DFT results

Calculations on Co1 Ru7 W2 (space group P3m1) (+2.25% shear deformation between [1-100] and [0001]) with GGA-PBEsol yield a calculated band-gap energy of 0.00 eV.
Calculations on Mn2 Ta4 V1 W1 (space group P4/mmm) (ε_biax = +1% in the (001) plane) with r²SCAN yield a calculated band-gap energy of 0.00 eV.
With B1WC, we obtain for carbon dioxide (CO2) (space group P4_2/mnm) (initial symmetry P42/mnm) a calculated band-gap energy of 8.28 eV.
With LDA, we obtain for zinc selenide (ZnSe) (space group P4_2/mnm) a calculated band-gap energy of 1.17 eV. Experiment gives ZnSe (F-43m) a band gap of 2.7 eV (bulk).
Calculations on Ca3SiO (space group Pnma) (at 3 GPa) with evGW0@r2SCAN yield a calculated band-gap energy of 0.81 eV. Experimentally, Ca3SiO (Pnma) at ambient pressure has a band gap of 0.87 eV (powder, diffuse reflectance).
With HSE, we obtain for Al3 In2 N7 Sc2 (space group Cm) (-1.6% strain applied along the [010] axis) a calculated band-gap energy of 3.03 eV.
Calculations on C2 Cl1 N1 O1 (space group P-1) with r2SCAN50 yield a calculated band-gap energy of 8.13 eV.
Calculations on pyrite-type PtP2 (space group Pa-3) with GW (G0W0@PBEsol) yield a calculated band-gap energy of 1.67 eV.
Calculations on TiPtAg2 (space group P21/m) with GGA-PBEsol yield a calculated band-gap energy of 0.00 eV.
With HSE, we obtain for SbAs3Te6 (space group P21/m) a calculated band-gap energy of 0.69 eV.
With HSE, we obtain for Mn2GeBr6 (space group P-31m) (P-31m order with 67% unlike pairs) a calculated band-gap energy of 3.85 eV.
With HSE, we obtain for stannite-type Cu2HgSnSe4 (ε_biax = +1% in the (001) plane) a calculated band-gap energy of 0.26 eV. In experiments on unstrained Cu2HgSnSe4 (stannite, I-42m), the band gap is 0.17 eV (300 K, direct).